Computed values

| Compound | Space group | observed | Theory | Remark | Energy of formation [eV/atom] |
|---|---|---|---|---|---|
| IrNiGeSi | Pm | - | DFT (LDA) | doubtful: it includes the strain energy of another functional's geometry | -0.51 |
| N₅Nb₃Ti₂ | P6̄m2, No. 187 | - | PET-OMat-S (machine-learned potential) | - | -1.29 |
| Al₂InO₆Sc | I4̄2m, No. 121 | - | DFT-PBE | doubtful: it includes the strain energy of another functional's geometry | -2.54 |
| O₆Pb₂SiTi | P4/mmm, No. 123 | - | vdW-DF-C09 | - | -2.37 |
| Nb₈Ni₂SbSi | P422, No. 89 | - | DFT-PBE | doubtful: it includes the strain energy of another functional's geometry | -0.15 |
| L21 Cu₂NiSn | - | Cu2NiSn (alloy, Fm-3m): formation enthalpy = -56.39 kJ/mol (298 K, tin solution drop calorimetry) | DFT-PBE | - | 0.04 |
| CoCu | P6₃/mmc, No. 194 | - | SevenNet-l3i5 (machine-learned potential) | - | 0.13 |
| Mg3S2Te | P3m1 | - | PET-OMAD-S (machine-learned potential) | - | -1.17 |
| As₄In₅P | R3m, No. 160 | - | PET-MAD-S 1.6 (machine-learned potential) | - | -0.38 |
| Ca₄Fe₈NiO₁₇ | P1, No. 1 | - | PBE+U | - | -2.14 |
| O₆PbSnTi₂ | P4mm, No. 99 | - | MACE-MPA-0 (machine-learned potential) | doubtful: it relaxed to a cell whose proportions differ from the given one's by over 8% | -2.48 |
| S₂Ti | P6₃mc, No. 186 | S2Ti (hexagonal, P-3m1): formation enthalpy = -407.1 kJ/mol, or -1.406 eV/atom (298 K) | PBE+D3(BJ) | - | -1.40 |
| AlCo₂Mo | P4/mmm, No. 123 | - | DFT (LDA) | doubtful: it includes the strain energy of another functional's geometry | -0.34 |
| In₂Mg₂Nd₅Ni₂ | Pbam, No. 55 | - | DFT-PBE | - | -0.36 |
| C₄Ge₂HfSi₅ | Pmm2, No. 25 | - | AM05 | doubtful: it includes the strain energy of another functional's geometry | 0.15 |
| C₂CrHf₃N₂ | P4mm, No. 99 | - | MACE-MPA-0 (machine-learned potential) | - | -1.09 |
| Cu₂MgO₄Si | P3̄m1, No. 164 | - | MACE-MPA-0 (machine-learned potential) | - | -1.52 |
| Mo₃N₄W | P3̄m1, No. 164 | - | RPBE | doubtful: it includes the strain energy of another functional's geometry | -0.14 |
| PtSi | P6₃mc, No. 186 | PtSi (Pnma): formation enthalpy = -120 kJ/mol, or -0.62 eV/atom (298.15 K) | DFT-PBEsol | - | -0.36 |
| Cr₃Li₄O₈Zn | R3̄m, No. 166 | - | PBE+U | - | -2.23 |
| TiTaMo | Imma | - | DFT-PBEsol | - | -0.06 |
| CdGe₂O₅Sn | P3m1, No. 156 | - | rev-vdW-DF2 | - | -1.09 |
| CaYScTe2Se2 | P2/m | - | PET-OMat-S (machine-learned potential) | - | -1.62 |
| monoclinic ZrO2 | P21/c | formation enthalpy = -261.5 kcal/mol (monoclinic, 298 K) | SCAN | doubtful: it includes the strain energy of another functional's geometry | -3.85 |
| Ba2ZrTiO6 | P4/mmm | - | rSCAN | doubtful: it includes the strain energy of another functional's geometry | -3.50 |
| Cl₅INa₆ | Cmmm, No. 65 | - | PET-OMat-S (machine-learned potential) | - | -1.83 |
| BiCuLiRh | F4̄3m, No. 216 | - | MACE-MPA-0 (machine-learned potential) | - | -0.12 |
| Cr₂Hf₂N₅Zr | R3m, No. 160 | - | DFT (LDA) | doubtful: it includes the strain energy of another functional's geometry | -1.52 |
| Li₂Se₇SrTa₂ | I4/mmm, No. 139 | - | DFT-PBE | - | -0.90 |
| CoPS₃ | P4mm, No. 99 | - | rev-vdW-DF2 | - | -0.03 |
| HgSnSeTe | P4/mmm | - | DFT (LDA) | - | -0.22 |
| Al₃AsSb₂ | P3m1, No. 156 | - | DFT-PBEsol | - | -0.18 |